Computed values

MoPb2 (P3112, no. 151), Sn_Pb center, sublattice concentration 1/18
functional: PBEsol
lattice constant a: 5.428 angstrom
unit cell dimension c: 7.554 angstrom
average bond length at the dopant site (14 nearest neighbors): 3.224 angstrom
relative change in volume per atom: -0.581 %

rock-salt ZnO (Fm-3m, no. 225)
functional: PBE
lattice constant a: 4.339 angstrom
density ρ: 6.619 g/cc
mean NN distance: 2.169 angstrom
average distance d_avg from Zn to the 6 nearest atoms: 2.169 angstrom
experiment: a = 4.28 Å (rock salt, high-pressure allotrope), density = 6.91 g/cm³ (rock salt)

NbWS4 (P-6m2), Br substituting for S (next to 3 Nb), 1 in 16
functional: PBE+D3(BJ)
lattice constant a: 3.229 angstrom
unit cell dimension c: 12.13 angstrom
average bond length at the dopant site (3 nearest neighbors): 2.646 angstrom
relative change in volume per atom: 1.493 %

CoNi2S4 (Fddd, no. 70), Fe_Co center, sublattice concentration 1/4
functional: PBEsol
remark: doubtful
lattice constant a: 9.236 angstrom
lattice parameter b: 9.236 angstrom
unit cell dimension c: 9.245 angstrom
average bond length at the dopant site (4 nearest neighbors): 2.079 angstrom
relative change in volume per atom: -0.063 %

Sr2MgWO6 (I4/m)
functional: r2SCAN
lattice constant a: 5.578 angstrom
unit cell dimension c: 7.977 angstrom
density ρ: 6.415 g/cc
mean NN distance: 2.078 angstrom
shortest interatomic distance: 1.924 angstrom
experiment: a = 5.588 Å (tetragonal perovskite, 298 K)

Ge3Si (P3m1, no. 156)
functional: PBEsol
lattice constant a: 3.960 angstrom
unit cell dimension c: 6.527 angstrom

TaNbO5 (Pm, no. 6), W_Nb center, sublattice concentration 1/4
functional: PBE
lattice constant a: 3.856 angstrom
lattice parameter b: 3.879 angstrom
unit cell dimension c: 6.848 angstrom
average bond length at the dopant site (6 nearest neighbors): 1.960 angstrom
relative change in volume per atom: -0.445 %

C49 TiSi2 (Cmcm)
functional: PBEsol
lattice constant a: 3.516 angstrom
lattice parameter b: 13.35 angstrom
unit cell dimension c: 3.556 angstrom
density ρ: 4.140 g/cc
mean NN distance: 2.486 angstrom
shortest interatomic distance: 2.394 angstrom
experiment: density = 3.85 g/cm³ (C49, X-ray); TiSi2 (Cmcm): a = 3.55, b = 13.49, c = 3.55 Å (film, X-ray diffraction, on the paper's own axes)

fcc Ru
functional: PBE
lattice constant a: 3.809 angstrom
density ρ: 12.14 g/cc
mean NN distance: 2.694 angstrom
average distance d_avg from Ru to the 12 nearest atoms: 2.694 angstrom
experiment: Ru (hcp, P63/mmc): density = 12.36 g/cm³ (293 K, X-ray diffraction)

Ti3Si3N8 (P-6, no. 174), Ga_Si center, sublattice concentration 1/9
functional: PBE
lattice constant a: 8.134 angstrom
unit cell dimension c: 3.072 angstrom
average bond length at the dopant site (4 nearest neighbors): 1.939 angstrom
relative change in volume per atom: 1.601 %

SnGeSi4 (P3m1, no. 156), Al_Si center (next to 4 Si), sublattice concentration 1/16
functional: r2SCAN
lattice constant a: 4.010 angstrom
unit cell dimension c: 9.904 angstrom
average bond length at the dopant site (4 nearest neighbors): 2.449 angstrom
relative change in volume per atom: 0.830 %

Ti5NbRu6 (I4/mmm, no. 139), Hf_Ti center (site 3 of 3), 20% Hf doping
functional: r2SCAN
lattice constant a: 4.401 angstrom
unit cell dimension c: 18.67 angstrom
average bond length at the dopant site (8 nearest neighbors): 2.734 angstrom
relative change in volume per atom: 2.574 %

wurtzite BeO, Li_Be center, doped with 4.17% lithium and biaxially strained by +2.4% in the (0001) plane
functional: PBE
lattice constant a: 2.779 angstrom
unit cell dimension c: 4.379 angstrom
average bond length at the dopant site (4 nearest neighbors): 1.869 angstrom
relative change in volume per atom: 0.254 %

FeAl (Pm-3m)
functional: PBE
lattice constant a: 2.882 angstrom
experiment: a = 2.908 Å (CsCl type, powder diffraction)

InVO3 (Pnma, no. 62)
functional: PBEsol
lattice constant a: 5.343 angstrom
lattice parameter b: 7.642 angstrom
unit cell dimension c: 5.217 angstrom
density ρ: 6.665 g/cc
mean NN distance: 2.020 angstrom
shortest interatomic distance: 1.974 angstrom

TaPbS2 (P63/mmc)
functional: r2SCAN
lattice constant a: 3.366 angstrom
unit cell dimension c: 17.91 angstrom
experiment: a = 3.3 Å (hexagonal)